DFT results

formula; symmetry; case; method; remark; result; measured
LiScAuAl; No. 216; constrained to the LiScAuGa lattice; DFT-HSE06; -; theoretical band-gap energy 0.67 eV; -
Zr3Sc2Zn; No. 123; -; DFT (LDA); -; mean density of states in a window of roughly ±0.2 eV centred on EF 1.060 states/eV per atom; -
NaAgCdGeSe4; No. 82; -; DFT-HSE06; -; average volume per atom 27.7 Å^3/atom; -
V2Mn3Si; R-3m; -; DFT-PBEsol; -; bulk modulus 244 GPa; -
Ba2ScVO6; No. 225; -; DFT-PBEsol; -; me* 0.83 m_e; -
Bi2O2Se; No. 71; -; PBEsol+D3(BJ); doubtful; me* 0.26 m_e; Bi2O2Se (I4/mmm): electron mass = 0.37 m_e (along c)
KNaMg2As2; No. 99; -; PET-OMAD-S (machine-learned potential); -; bulk modulus 30 GPa; -
MgCd2HgS4; No. 156; -; DFT-PBEsol; -; bulk modulus 60 GPa; -
Cs4Mg2Pb2As3P; Fmm2; on the lattice of Cs4Mg2Cd2As3P; DFT-PBEsol; -; "nearest-neighbor distance averaged over all atoms 3.046 Å; Pb-site bond length averaged over the 4 nearest neighbours 2.850 Å"; -
NiC2N2SeS; No. 8; +3% strain along [010], no Poisson relaxation; rVV10; -; total magnetic moment per atom 0.29 μB per atom; -
ScGaN2; C2/m; -; TASK; -; theoretical Eg (direct) 2.337 eV; -
CdSnZn2Te4; No. 82; -1.5% [001] uniaxial strain; DFT-r2SCAN; -; average volume per atom 33.9 Å^3/atom; -
Hf2VSi2Ge; No. 65; constrained to the Ti2VSi2Ge lattice; DFT-HSE06; without LO-TO splitting; highest phonon wavenumber at q = 0 (without LO–TO splitting) 443 cm-1; -
Fe2Pt3; I4/mmm; -; BLYP; -; total magnetic moment per atom 1.39 μB per atom; -
Sr6As3ICl2; No. 12; -; DFT-PBEsol; -; "longitudinal acoustic velocity (polycrystalline average) 3.612 km/s; polycrystalline shear wave velocity 2.084 km/s; ΘD (elastic) 217.4 K"; -
Cd2Zn3S2Te3; No. 160; (0001) biaxial strain, ε∥ = +2.4%, ε⊥ = 0; DFT-HSE06; -; theoretical band-gap energy 1.02 eV; -